Formula	Space group	Method	Volume per atom [Å3/atom]	observed
K₆PbMgSc₄S₁₂	P2/m, No. 10	HSE06	23	-
Y₄MnFe₂GaO₁₂	P2₁/c, No. 14	r2SCAN	11	-
PO₂	Pnma, No. 62	r2SCAN+rVV10	12	-
GeSb₂O₇	P2₁2₁2, No. 18	r2SCAN+rVV10	11	-
Pt4Au5P	Cmmm	r2SCAN	16	-
LuCuCo₂O₄	P3̄m1, No. 164	r2SCAN+U	13	-
Al2GeSiTe6	Cm	r2SCAN+rVV10	30	-
Ag₃Sn₂Ge₃P₆	I4̄3m, No. 217	r2SCAN	21	volume 20.26 Å³/atom (diffraction)
FeCuC	P1̄, No. 2	r2SCAN	11	-
Ba₂O(O₂)	C2/m, No. 12	r2SCAN	19	-
spinel Y₂ZnSe₄	-	r2SCAN+rVV10	27	-
Sn₃Bi₂	I4/mmm, No. 139	r2SCAN+rVV10	28	-
BaGa3SbO5	P41	r2SCAN	23	-
Sr₂Ga₂Te₅	Pna2₁, No. 33	r2SCAN	35	-
Y₂ZrGeTe₆	C2, No. 5	r2SCAN+rVV10	33	-
RuAl₂Si	Pmma, No. 51	r2SCAN	15	-
LaMoGa	Pmma, No. 51	r2SCAN	24	-
FeBSe₃	P3̄m1, No. 164	r2SCAN+rVV10	18	-
CuMgNiCoSe₄	P6₃/mmc, No. 194	r2SCAN+rVV10	19	-
FeNb2O3	P4/mmm	r2SCAN	12	-
Li₂CdGe	P4/nmm, No. 129	r2SCAN	17	-
Cu2Mo2O5	Pmm2	r2SCAN	13	-
MnFe5Pt2	P-4m2	r2SCAN	13	-
Zr₂Te₅	Pmma, No. 51	r2SCAN+rVV10	33	-